The (011) surface of BaSi7P10 (space group P1) was studied in DFT-r2SCAN (remark: may be polar), where its surface energy per unit area equals 0.86 J m-2.
NdRh2Ge2 (space group I4/mmm) was studied in DFT-r2SCAN, where its crystallographic density D_x equals 9.10 g/cm³, its decomposition energy (negative if stable) equals -64 meV/atom and its D(E_F) equals 0.53 per eV per atom.
LaGeS3 (space group P21/c) was studied in r2SCAN+rVV10, where its crystallographic density D_x equals 4.34 g/cm³, its decomposition energy (negative if stable) equals 25 meV/atom and its cohesive energy E_c equals 4.96 eV atom⁻¹.
Within derived from HSE06, and from the study of self-trapping (r2SCAN, with the carrier's self-interaction removed), with any spin-orbit correction, geikielite (magnesium titanate) (space group R-3, No. 148) is found to have a calculated band gap (including any spin-orbit correction) minus the self-trapped electron level depth of 3.72 eV.
Within DFT-r2SCAN, Zn2HgMg2Se5(001) (space group I-4m2, No. 119) (remark: may be polar) is found to have a surface energy per unit area of 1.33 J m-2.
Within DFT-r2SCAN, GaFe47Ge16 (space group I4/mmm, No. 139) is found to have a bulk elastic modulus of 158 GPa.
LuRhGe (space group Pnma) was studied in r2SCAN+rVV10, where its volume equals 17.6 Å3/atom. In experiments on LuRhGe (Pnma), the volume is 17.73 Å³/atom (diffraction).
Within r2SCANh, Mo8AlCa7O32 (space group P1, No. 1) is found to have a formation energy per atom of -2.65 eV atom⁻¹.
Within DFT-r2SCAN, indium germanate (In2Ge2O7) (space group Fd-3m, No. 227) is found to have a crystallographic density D_x of 7.00 g/cm³, a decomposition energy (negative if stable) of -8 meV/atom and a cohesive energy E_c of 4.79 eV atom⁻¹.
ZnNi2La2 (space group Immm, No. 71) was studied in r2SCAN+rVV10, where its G equals 21 GPa and its Young's modulus (Y) equals 58 GPa.
Within DFT-r2SCAN, dolomite-type SrSnB2O6 is found to have a bulk elastic modulus of 118 GPa.
Within DFT-PBEsol, Cu2Pd3Ba(21-32) (space group P6/mmm, No. 191) is found to have a vacuum work function of 3.83 eV.
NiWB2 (space group Pnma, No. 62) was studied in DFT-r2SCAN, where its volume equals 9.1 Å3/atom.
In9Cu4Sc11 (space group Cmmm, No. 65) was studied in DFT-r2SCAN, where its volume equals 20.5 Å3/atom.
Within r2SCAN+rVV10, ZrNa2Te3(10-1) (space group C2/m, No. 12) (atoms: as cut) is found to have a depth of the valence band maximum below the vacuum level in semilocal DFT of 4.68 eV and a depth of the conduction band minimum below the vacuum level in semilocal DFT of 3.73 eV.
ordered CdTe0.75Se0.25 (space group Pmm2, No. 25) was studied in an optimally tuned hybrid with spin-orbit coupling, where its calculated band gap equals 1.54 eV.
Within r2SCAN+U, the neutral point defect v(V) in V7P6O24 (space group P-1, No. 2) (vanadium-rich environment) is found to have a defect formation energy of 2.49 eV.
Within DFT-HSE06, TaNb2O7F (space group Cmmm) is found to have a calculated min. direct gap of 3.97 eV, a calculated band-gap energy (incl. SOC) of 3.27 eV, a crystallographic density D_x of 6.28 g/cm³ and a decomposition energy (negative if stable) of 31 meV/atom.
Within DFT-r2SCAN, FeScO3 (space group Pnma) is found to have a formation energy per atom of -2.72 eV atom⁻¹.
Within DFT-r2SCAN, Nb2Ta2SrO6 (space group P4/mmm, No. 123) is found to have a bulk elastic modulus of 218 GPa.
Within HSE06, as a correction to r2SCAN+rVV10, the (010) face of bismuth orthoborate (BiBO3) (space group P21/c, No. 14) (against: water) (remark: about 1.0 eV less on a face of like energy) is found to have an IP (HSE06) of 6.48 eV and a HSE06 electron affinity of 2.01 eV.
Within DFT-r2SCAN, PdMnGe (space group P-62m, No. 189) is found to have a formation energy per atom of -0.40 eV atom⁻¹.
RuB (space group P-6m2) was studied in r2SCAN+rVV10, where its crystallographic density D_x equals 9.29 g/cm³, its decomposition energy (negative if stable) equals -58 meV/atom, its cohesive energy E_c equals 6.85 eV atom⁻¹ and its D(E_F) equals 0.25 per eV per atom.
BaGd2NiO5 (space group Immm) was studied in DFT-HSE06, where its calculated min. direct gap equals 3.78 eV, its calculated band-gap energy (incl. SOC) equals 3.57 eV, its crystallographic density D_x equals 7.76 g/cm³ and its decomposition energy (negative if stable) equals 2 meV/atom.